First-principles data

Crystal & Symmetry & Case & Theory & Remark & Result & experiment \\
\hline
AlAs & Imm2 & under -1.6% of biaxial strain in the (110) plane & HSE06@PBE & - & computed maximum bandgap in the neighbourhood of the Fermi energy 1.852 eV; computed energy of the lowest unoccupied state relative to the highest occupied state 1.852 eV & unstrained AlAs (cubic, F-43m): band gap 2.16 eV (indirect) \\
HfSiC$_2$ & Cm & scandium on the hafnium site (site 4 of 5), dopant: Sc, 10% & DFT-PBEsol & - & computed maximum bandgap in the neighbourhood of the Fermi energy 0.702 eV; computed energy of the lowest unoccupied state relative to the highest occupied state 0.000 eV & - \\
AlGaO$_3$ & R3c & neutral antisite gallium on the aluminum sublattice, cell size N$_{atoms}$ = 40 & PBE0 & - & computed maximum bandgap in the neighbourhood of the Fermi energy 6.457 eV; computed energy of the lowest unoccupied state relative to the highest occupied state 6.457 eV & AlGaO3 (alloy, R-3c): band gap 6.45 eV (film, XPS energy-loss onset) \\
Al$_2$Sc$_3$YN$_6$ & P3m1 & - & DFT-PBE & - & computed maximum bandgap in the neighbourhood of the Fermi energy 0.270 eV; computed energy of the lowest unoccupied state relative to the highest occupied state 0.270 eV & - \\
stishovite (SiO2) & P42/mnm & - & HSE06@PBE & - & computed maximum bandgap in the neighbourhood of the Fermi energy 7.851 eV; computed energy of the lowest unoccupied state relative to the highest occupied state 7.851 eV & optical gap 8.75 eV (single crystal, 290 K, optical absorption threshold) \\
In2AlP2Sb & I-4m2 & Pb substituting for In, 1 in 10 & HSE06+D3(BJ) & doubtful & computed maximum bandgap in the neighbourhood of the Fermi energy 0.341 eV; net magnetic moment of the simulation cell (spin only) 1 μB & - \\
La3YO6 & Pm & - & DFT-PBE & - & computed maximum bandgap in the neighbourhood of the Fermi energy 3.849 eV; computed energy of the lowest unoccupied state relative to the highest occupied state 3.849 eV & - \\
W$_2$AlLiO$_8$ & P2 & neutral aluminum self-interstitial, cell size N$_{atoms}$ = 24 & HSE06@PBE & - & computed maximum bandgap in the neighbourhood of the Fermi energy 2.462 eV; computed energy of the lowest unoccupied state relative to the highest occupied state 0.756 eV; net magnetic moment of the simulation cell (spin only) 1.001 μB; maximum spin magnetic moment on a single atom 0.205 μB & - \\